First-principles data

At the r²SCAN level, delta′-NbN shows an intrinsic resistivity at 300 K of 18.1 micro-ohm cm. In experiments on NbN (δ, cubic, B1 (rock-salt), Fm-3m), the resistivity is 60 μΩ cm.

At the GW (G₀W₀@PBEsol) level, AlAs (under biaxial strain of +1% in the (111) plane) shows a theoretical E_g (direct) of 2.680 eV. In the lab, unstrained AlAs (zincblende, F-43m) shows a smallest direct gap of 3.03 eV (300 K, excitonic gap, photoluminescence).

At the PBEsol level, SrGaSnH in #156 shows a min. optical phonon freq. at Γ (imag. as negative) of 107.0 1/cm.

At the PET-OMat-S (machine-learned potential) level, ordered Hf0.25Zr0.75N in #123 (remark: without LO-TO splitting) shows a maximum zone-center phonon frequency (no LO-TO splitting) of 484 1/cm.

According to PET-MAD-S 1.6 (machine-learned potential), AlBPSb in #156 (remark: without LO-TO splitting) has a maximum zone-center phonon frequency (no LO-TO splitting) of 656 1/cm.

According to PBEsol, CuAu-ordered Ga0.5Al0.5N in #115 (remark: without LO-TO splitting) has a maximum zone-center phonon frequency (no LO-TO splitting) of 687 1/cm.

According to PET-OMAD-S (machine-learned potential), zinc-blende CdS has an isotropic average of the lattice thermal conductivity tensor at 300 K of 17.19 W/mK and a lattice thermal conductivity (κ_xx + κ_yy + κ_zz)/3 at 300 K with one isotope per element of 18.14 W/mK. When CdS (wurtzite, P63mc) is measured, the thermal conductivity is 0.16 W/(cm K) (298 K).

At the PBE level, GeIn in #221 shows a cell volume per atom of 23.2 Å^3/atom.

At the LDA level, B4SbP3 in #215 shows a hole conductivity effective mass (directional harmonic mean) of 0.294 m_e and an excess enthalpy over a mechanical mixture of F-43m BP and F-43m BSb of 111.8 meV per atom.

According to PBEsol, K2PtCl6-type Rb2ZrCl6 (lattice parameters set to Rb2TiCl6 values) (remark: doubtful) has a hole conductivity effective mass (directional harmonic mean) of 1.393 m_e.

According to PBE, Ga2AlNAs2 in I-4m2 (+2% biaxial strain in the (001) plane) has a ΔE vs. the undeformed cell of 6.014 meV per atom and a mean in-plane stress σ_∥ (positive = tensile) of 2.478 GPa.

According to PBEsol, AlN (3 GPa) has a cell volume per atom of 10.3 Å^3/atom. Experiment gives AlN (P63mc) at ambient pressure a volume of 10.43 Å³/atom (diffraction).

According to WC, fluorite-type AuIn2 (4 GPa) has a cell volume per atom of 22.6 Å^3/atom. In experiments on AuIn2 (Fm-3m) at ambient pressure, the volume is 22.91 Å³/atom (diffraction).

According to LDA, B2 ScRh has a cell volume per atom of 15.7 Å^3/atom. When ScRh (Pm-3m) is measured, the volume is 16.45 Å³/atom (diffraction).

According to PBE+SOC, cubic Mg2Sn (under biaxial strain of +3% in the (001) plane) has a D(E) averaged from about 0.2 eV below to about 0.2 eV above E_F of 0.110 states/eV per atom.

At the PBEsol level, rhombohedral Sb in R-3m (+2% biaxial strain in the (0001) plane) shows a cell volume per atom of 30.4 Å^3/atom. When unstrained Sb (R-3m) is measured, the volume is 30.14 Å³/atom (diffraction).